DFT results

MnPtTe2 in P-3m1 by LDA (VWN) => net spin moment 0.00 μB per atom
wurtzite InN in P63mc by r2SCAN => lowest zone-center optical phonon frequency (negative if imaginary) 87.17 cm-1
Zn2SeTe in P3m1, ε_[0001] = +1%, uniaxial by PBE => lattice constant a 4.203 Å, c-axis length 6.984 Å, theoretical density 5.243 g/cm³, average nearest-neighbor distance ⟨dNN⟩ 2.543 Å, minimum first-shell coordination distance d_min of Se 2.497 Å, longest Se bond length in the first coordination shell 2.549 Å
KNiP3O9 in R3 by PBE+U => maximum local spin moment 1.830 Bohr magnetons
Th2BiN2 in I4/mmm by LDA => electronic DOS in a window of about ±0.2 eV centered on the Fermi energy 0.168 states/eV per atom
GeSi5N8 in I-4, ε_biax = +3% in the (001) plane, all other strains zero by MACE-MPA-0 (machine-learned potential) => E_strained − E_unstrained 28.65 meV/atom, half-trace of the in-plane stress tensor (compression negative) 14.29 GPa
InCuS2 in P3m1 by PBEsol => computed bandgap energy 0.19 eV; vs experiment: InCuS2 (chalcopyrite, I-42d): band gap 1.53 eV (single crystal, 300 K, spectroscopic ellipsometry)
LiNCO in R3m by LDA => atomic volume 9.9 Å^3/atom
Hg2SnSe4 in I-4, -2% equibiaxial strain in (001) by LDA => atomic volume 26.3 Å^3/atom; vs experiment: unstrained Hg2SnSe4 (I-4): volume 27.55 Å³/atom (diffraction)
LaZn2B in P6222 by SevenNet-l3i5 (machine-learned potential) => lowest zone-center optical phonon frequency (negative if imaginary) -30.34 cm-1
ZrMoN2 in P-6m2, +3% biaxial strain in the (0001) plane, other dimensions held by PBEsol => average nearest-neighbor distance ⟨dNN⟩ 2.230 Å, minimum first-shell coordination distance d_min of Zr 2.368 Å, longest Zr bond length in the first coordination shell 2.368 Å
MgZnSiGeO6 in R3, +3% equibiaxial strain in (0001) by r2SCAN (remark: doubtful) => reciprocal of the direction-averaged inverse hole effective mass 3.139 m_e
MnGa4 in Im-3m by LDA (remark: doubtful) => electronic DOS in a window of about ±0.4 eV centered on the Fermi energy 0.438 states/eV per atom
SiSe2 in Ibam, ε_[001] = -2.4%, uniaxial by HSE03 => computed direct band gap 2.470 eV
Y2AlBN4 in Cm by HSE06@PBE => computed direct band gap 3.373 eV
SrCoOS in Pmmm, at 6 gigapascals by PBE => atomic volume 17.0 Å^3/atom
Li3Pb in Fm-3m by PW91 => compression modulus 26 GPa
GeSiN2O in Cm, ε_biax = -2.25% in the (100) plane, all other strains zero by r2SCAN => reciprocal of the direction-averaged inverse hole effective mass 1.883 m_e, E_strained − E_unstrained 13.61 meV/atom, half-trace of the in-plane stress tensor (compression negative) -7.364 GPa
Mg2Zn3S4Se in R3m by PBE => average electron effective mass 0.18 m_e
BAlP2 in P3m1 by PBE => atomic volume 16.1 Å^3/atom
Al8Te2Se5S in Pm, ε_[100] = +3%, uniaxial by PBE+D3(BJ) => average electron effective mass 0.44 m_e
Co3Ni3Sn4TeS3 in Cm, -0.8% uniaxial strain along [010] by PET-OMAD-S (machine-learned potential) => atomic volume 16.0 Å^3/atom
MoZrSe4 in P-6m2, ε_biax = +2% in the (0001) plane, all other strains zero by GFN1-xTB (tight binding) (remark: doubtful: it relaxed to a cell whose proportions differ from the given one's by over 8%) => lowest zone-center optical phonon frequency (negative if imaginary) 10.01 cm-1
InPb4Te5 in I4/mmm, ε_[100] = -3%, uniaxial by PBE (remark: doubtful: the k-mesh, or the interpolation on it, may be too coarse) => electronic DOS in a window of about ±0.2 eV centered on the Fermi energy 0.165 states/eV per atom
rock-salt RbCl in Fm-3m, at 4.5 GPa by r2SCAN => lattice constant a 6.243 Å, theoretical density 3.301 g/cm³, average nearest-neighbor distance ⟨dNN⟩ 3.121 Å, minimum first-shell coordination distance d_min of Cl 3.121 Å, longest Cl bond length in the first coordination shell 3.121 Å, dilatation ΔV/V -15.79 %; vs experiment: RbCl (Fm-3m) at ambient pressure: a = 6.55 Å; RbCl (cubic, Fm-3m) at ambient pressure: density 2.8 g/cm³ (given as specific gravity)
HfNbAs4 in Cm by MS2 (remark: doubtful: it includes the strain energy of another functional's geometry) => E_f -0.65 eV per atom
Sc2InGaS6 in Cm by PET-OMat-S (machine-learned potential) => atomic volume 22.4 Å^3/atom
HfZrSe4, sheet, +3% biaxial strain in its plane by optB88-vdW => E_strained − E_unstrained 19.12 meV/atom, mean normal membrane stress (tension positive) 2.325 N/m
cubic perovskite BaZrO3, at 6 gigapascals by SevenNet-0 (machine-learned potential) => atomic volume 14.9 Å^3/atom; vs experiment: BaZrO3 (Pm-3m) at ambient pressure: volume 14.73 Å³/atom (diffraction)
Pt2Ni2SiGe3 in Pm, -2% equibiaxial strain in (001) by PBE => electronic DOS in a window of about ±0.2 eV centered on the Fermi energy 0.369 states/eV per atom
rock-salt HfN in Fm-3m by SCAN => electronic DOS in a window of about ±0.2 eV centered on the Fermi energy 0.291 states/eV per atom, average electron speed at the Fermi level 11.32 10⁵ m/s
Ba2PbO4 in I4/mmm, same cell size and shape as Ba2SnO4 by PBE => compression modulus 121 GPa